Calculated properties

| formula | symmetry | theory | volume [Å³ per atom] | experiment |
|---|---|---|---|---|
| ZnSb2O5 | Pbca | r2SCAN | 12.8 | - |
| Hg2Ge2AsP3 | C2 | r2SCAN | 23.1 | - |
| SbSe2 | Cmc21 | r2SCAN+rVV10 | 26.7 | - |
| Rb2NaScF6 | Fm-3m | r2SCAN | 15.7 | - |
| LuWO4 | P-1 | r2SCAN+U | 12.4 | - |
| CaPb | P4/mmm | r2SCAN+rVV10 | 28.9 | - |
| alacránite (As8S9) | - | HSE06+D3 | 23.3 | volume = 24.85 Å³/atom (diffraction) |
| Ni3Co2Se8 | C2/m | r2SCAN | 17.7 | - |
| HP-Bi2O3 | - | r2SCAN+rVV10 | 15.5 | Bi2O3 (P-421c): volume = 16.91 Å³/atom (diffraction) |
| Ti6NbRh5 | Immm | r2SCAN | 15.0 | - |
| GdNi2B2 | I4/mmm | r2SCAN | 12.1 | - |
| Fe4CoSiB2 | I4/mcm | r2SCAN | 9.7 | - |
| Ta3Mn7FeAl | P3m1 | r2SCAN | 14.0 | - |
| CdGaSbS | R3m | r2SCAN+rVV10 | 26.8 | - |
| Mn3Nb6O11 | P-3m1 | r2SCAN+U | 12.3 | - |
| ZnBe2Te3 | Imm2 | r2SCAN | 24.5 | - |
| ThSe | Fm-3m | r2SCAN | 26.2 | volume = 25.19 Å³/atom (diffraction) |
| Cd2SnGeP4 | I-4 | r2SCAN+rVV10 | 23.7 | - |
| CaMoF6 | R-3 | r2SCAN+U | 16.3 | - |
| SrSc2F8 | I-42m | r2SCAN | 14.2 | - |
| Mn3Ni5 | Cmmm | r2SCAN | 11.5 | - |
| MoAlB MAB phase | - | r2SCAN | 11.6 | volume = 11.61 Å³/atom (diffraction) |
| MnFe4Ge3 | Pm | r2SCAN | 13.1 | - |
| LaMoO4 | C2/c | r2SCAN0 | 13.6 | - |
| HfTa2AlC2 | P63/mmc | r2SCAN | 13.7 | - |
| Y4CoTe | Pnma | r2SCAN | 26.3 | - |
| Sc2TiN3 | I4/mmm | r2SCAN | 10.7 | - |
| Ca3LaSb3 | P213 | r2SCAN+rVV10 | 30.9 | - |
| Sc2TeO6 | P321 | r2SCAN | 11.8 | - |
| CaSiO3 | P21/c | r2SCAN | 12.3 | CaSiO3 (P-1): volume = 12.56 Å³/atom (diffraction) |
| HgAu2SiSe2S2 | C2 | r2SCAN | 24.0 | - |
| cubic K2SiF6 | Fm-3m | r2SCAN | 14.4 | volume = 14.99 Å³/atom (diffraction) |